Calculated properties

| Compound | Symmetry | observed | Theory | Volume [Å³/atom] |
|---|---|---|---|---|
| Sn2S3Se | Cm | - | r²SCAN+D3(BJ) | 23.8 |
| ordered Sc0.5In0.5N | C2/m, no. 12 | - | PET-OMat-S (machine-learned potential) | 12.3 |
| rhombohedral silver bismuth selenide | - | volume 24.77 Å³/atom (diffraction) | PBEsol | 23.8 |
| NiTiGeSi | Pmn21, no. 31 | - | SevenNet-0 (machine-learned potential) | 14.2 |
| ScInAl2O6 (scandium indium aluminum oxide) | Cm, no. 8 | - | MACE-MPA-0 (machine-learned potential) | 11.9 |
| GeBi2Se2Te2 | R3m | - | LDA | 28.3 |
| Al3PAs2 | P3m1, no. 156 | - | PBE | 22.7 |
| lanthanum zirconate pyrochlore | - | volume 14.26 Å³/atom (diffraction) | r2SCAN | 14.4 |
| Na2PdH4 (sodium palladium hydride) | I4/mmm, no. 139 | - | PBEsol | 12.9 |
| YAl3N4 (yttrium aluminum nitride) | Pmmm, no. 47 | - | PBEsol | 10.0 |
| ordered CdTe0.5Se0.5 | P-4m2, no. 115 | - | MACE-MPA-0 (machine-learned potential) | 33.3 |
| CoSO | P3m1, no. 156 | - | rev-vdW-DF2 | 11.9 |
| ordered Sn0.25Ge0.75C | Pm, no. 6 | - | PBE | 13.8 |
| MgZnCd4O6 | Cm | - | SevenNet-0 (machine-learned potential) | 15.3 |
| CuPt-ordered In0.5Ga0.5P | R3m, no. 160 | - | r2SCAN | 22.9 |
| CuPt intermetallic | P4/mmm, no. 123 | - | PBEsol | 13.2 |